{"formula": "chalcopyrite lithium gallium telluride", "xc": "LDA", "calculated VBM–CBM gap [eV]": 1.56, "experiment": "band gap = 2.31 eV (chalcopyrite)"}
{"formula": "Pb5Ge2S5Se2", "sg": "R3m, No. 160", "case": "constrained to the Pb5Sn2S5Se2 lattice", "xc": "LC-ωPBE+SOC", "calculated VBM–CBM gap [eV]": 4.37}
{"formula": "BaSrGa", "sg": "F-43m, No. 216", "xc": "HSE", "calculated VBM–CBM gap [eV]": 0.00}
{"formula": "ScSn2TaO6", "sg": "Amm2", "xc": "HSE", "calculated VBM–CBM gap [eV]": 3.23}
{"formula": "discandium carbide (Sc2C)", "sg": "P-3m1, No. 164", "case": "+0.5% (0001) biaxial strain", "xc": "MS-PBEl", "calculated VBM–CBM gap [eV]": 0.00}
{"formula": "CaMgSe2", "sg": "R-3m", "xc": "WC", "calculated VBM–CBM gap [eV]": 2.32}
{"formula": "NaAg4Br5", "sg": "I4/mmm", "case": "+0.8% biaxial strain in the (001) plane", "xc": "DD-RSH-CAM", "calculated VBM–CBM gap [eV]": 3.42}
{"formula": "Sn2Si3C3", "sg": "Pm", "case": "+1% biaxial strain in the (100) plane, other dimensions held", "xc": "HSE", "calculated VBM–CBM gap [eV]": 0.00}
{"formula": "YScPdCu", "sg": "Amm2", "xc": "HSE", "calculated VBM–CBM gap [eV]": 0.00}
{"formula": "CaAuAgGe2", "sg": "F222, No. 22", "xc": "HSE", "calculated VBM–CBM gap [eV]": 0.00}
{"formula": "MgPbGeO4", "sg": "Pmc21, No. 26", "case": "constrained to the CdPbGeO4 lattice", "xc": "HSE", "calculated VBM–CBM gap [eV]": 0.84}
{"formula": "Sr2Sb2O5", "sg": "C2/m, No. 12", "xc": "HISS", "calculated VBM–CBM gap [eV]": 2.90}
{"formula": "Zr2PtS2Se4", "sg": "P3m1, No. 156", "xc": "HSE", "calculated VBM–CBM gap [eV]": 0.63}
{"formula": "Nb7Au", "sg": "P4/mmm, No. 123", "case": "under 16 GPa", "xc": "r²SCAN+SOC", "calculated VBM–CBM gap [eV]": 0.00}
{"formula": "Na4BaSb2", "sg": "R-3m, No. 166", "case": "constrained to the Na4BaAs2 lattice", "xc": "WC", "calculated VBM–CBM gap [eV]": 0.96}
{"formula": "IrNiSn4", "sg": "P4/mmm, No. 123", "xc": "HISS", "calculated VBM–CBM gap [eV]": 0.00}
{"formula": "Sc2AlN3", "sg": "Immm, No. 71", "xc": "r²SCAN", "calculated VBM–CBM gap [eV]": 0.88}
{"formula": "ScBiO3", "sg": "Cc, No. 9", "case": "(001) biaxial strain, ε_∥ = +3%, ε_⊥ = 0", "xc": "PBE0", "calculated VBM–CBM gap [eV]": 4.91}
{"formula": "Pt5Cd", "sg": "C2/m, No. 12", "xc": "GGA-PBEsol", "calculated VBM–CBM gap [eV]": 0.00}
{"formula": "Cu2GaAl3", "sg": "P-4m2, No. 115", "xc": "WC", "calculated VBM–CBM gap [eV]": 0.00}
{"formula": "barium titanium oxide (BaTiO3)", "sg": "R-3, No. 148", "xc": "GW (G0W0@r²SCAN)", "calculated VBM–CBM gap [eV]": 5.49, "experiment": "BaTiO3 (perovskite, P4mm): band gap = 3.3 eV (approximate)"}
{"formula": "ScAgSSe", "sg": "Cm", "case": "-1% biaxial strain in the (010) plane", "xc": "r²SCAN", "calculated VBM–CBM gap [eV]": 1.05}
{"formula": "RbKLi2Se2", "sg": "P4mm, No. 99", "xc": "DD-RSH-CAM", "calculated VBM–CBM gap [eV]": 4.37}
{"formula": "Ga5Al3Sb4As4", "sg": "Amm2", "xc": "TPSS", "calculated VBM–CBM gap [eV]": 0.35}
{"formula": "Sr2STe", "sg": "R3m, No. 160", "case": "constrained to the Ba2STe lattice", "xc": "LDA", "calculated VBM–CBM gap [eV]": 1.61}
{"formula": "CdI2-type hafnium disulphide", "xc": "DD-PBE0", "calculated VBM–CBM gap [eV]": 1.68, "experiment": "band gap = 1.9 eV"}
{"formula": "BiNO2F6", "sg": "Cmmm, No. 65", "xc": "r²SCAN+D3(BJ)", "remark": "doubtful: two programs disagree under rVV10", "calculated VBM–CBM gap [eV]": 3.66}
{"formula": "SrCo2Pb2", "sg": "I4/mmm, No. 139", "xc": "HSE", "calculated VBM–CBM gap [eV]": 0.00}
{"formula": "Cu4Bi", "sg": "I4/m", "xc": "HSE", "calculated VBM–CBM gap [eV]": 0.00}
{"formula": "NbZr2C", "sg": "Cmcm, No. 63", "case": "+3% (010) biaxial strain", "xc": "HSEsol", "calculated VBM–CBM gap [eV]": 0.00}
{"formula": "gamma-TaNO", "case": "+2.4% (100) biaxial strain", "xc": "HSE", "calculated VBM–CBM gap [eV]": 2.97, "experiment": "unstrained TaNO (C2/m): band gap = 2.03 eV (powder, optical)"}
{"formula": "TaCoGe", "sg": "P4/nmm, No. 129", "case": "under uniaxial strain of +1.5% in the [001] direction", "xc": "HSE", "calculated VBM–CBM gap [eV]": 0.00}